- WMoSeTe3 (P3m1), I substituting for Te (site 1 of 3), 1 in 12: r2SCAN+rVV10 computed widest gap near the Fermi level 0.552 eV, computed gap between filled and empty levels 0.000 eV
- CuAu I, (110) facet, 10.0 Å film: WC (remark: doubtful: it includes the strain energy of another functional's geometry) surface energy 1.44 J/m²
- TiN: PET-MAD-S 1.6 (machine-learned potential) formation energy -1.99 eV per atom; vs experimental value: formation enthalpy -80.5 kcal/mol (face-centred cubic)
- thortveitite (Sc2Si2O7) (No. 12), (110) facet, 15.2 Å film: LDA ionization energy 7.50 eV
- NiCo (No. 187), Ir atom occupying a Co lattice site, 1 in 18: PBEsol lattice constant a 2.462 Å, lattice constant c 4.004 Å, mean distance from the doped site to its 12 nearest neighbours 2.496 Å, change in volume per atom 1.344 %
- GeSi2 (No. 156), neutral Ge vacancy defect (site 3 of 4), 48-atom cell, Ge-rich: PET-OMat-S (machine-learned potential) formation energy 3.34 eV
- C (No. 69), nanosheet, 4 layers: rev-vdW-DF2 mean distance to the nearest neighbour 1.423 Å, height between the outermost atoms 10.02 Å, mean spacing of the layers 3.339 Å
- GaFe (No. 221): PET-OMat-S (machine-learned potential) volume 12.1 Å³ per atom; vs experimental value: GaFe (R-3m): volume 13.33 Å³/atom (diffraction)